Calculated properties

At the PBEsol level, Li₂MnTeO₆ [#5] shows a cell volume per atom of 11 Å^3/atom. According to LDA, ZrS3 [P21/m] has a cell volume per atom of 20 Å^3/atom. At the r2SCAN level, PbTe₃ [#123] shows a cell volume per atom of 34 Å^3/atom. According to HISS+SOC, Zr₂TeSe [#38] has a cell volume per atom of 22 Å^3/atom. At the r2SCAN level, PtSeO₄ [#63] shows a cell volume per atom of 12 Å^3/atom. According to HSE06, CdHgTe₂ [#156] has a cell volume per atom of 35 Å^3/atom. At the LDA level, ZrICl [Cm] shows a cell volume per atom of 26 Å^3/atom. At the PBEsol level, ZrVAg2Ga4 [P4mm] shows a cell volume per atom of 16 Å^3/atom. According to r2SCAN, LaInZnSe3 [P21/m] has a cell volume per atom of 31 Å^3/atom. According to HSE06+D3, β-V₂O₅ has a cell volume per atom of 12 Å^3/atom. When V2O5 (Pmmn) is measured, the volume is 12.65 Å³/atom (diffraction). According to SevenNet-l3i5 (machine-learned potential), CsF₂ [#139] (remark: doubtful: it relaxed to a cell whose proportions differ from the given one's by over 8%) has a cell volume per atom of 23 Å^3/atom. According to PBEsol, Ti₂BN [#63] has a cell volume per atom of 10 Å^3/atom.